Compound	Symmetry	Method	Calculated energy gap [eV]	experiment
rock-salt silver(I) bromide	-	HSEsol	1.85	band gap = 2.68 eV (indirect)
CsAu(CN)2	R-3m	hybrid DFT (HSE06)	2.66	-
L12 Ni3Sn	-	DFT-PBE	0.00	Ni3Sn (P63/mmc): band gap = 0 eV (metallic, no gap)
BaLa2S4	Cmcm	hybrid DFT (HSE06)	2.47	-
Cu2PtS6	Pnnm	hybrid DFT (HSE06)	0.15	-
CoAlO3	R3c	DFT (r2SCAN)	1.69	-
Bi2O2S	P-3m1	hybrid DFT (HSE06)	2.38	-
CsAu2Bi	I41/amd	r2SCAN+rVV10	0.00	-
1:2 ordered perovskite barium magnesium tantalum oxide	-	r2SCANh	4.74	-
Zn2TcO4	Imma	r2SCANh	2.59	-
CdSb2	I4122	hybrid DFT (HSE06)	0.41	-
CsLiCdTe2	I-4m2	hybrid DFT (HSE06)	2.36	-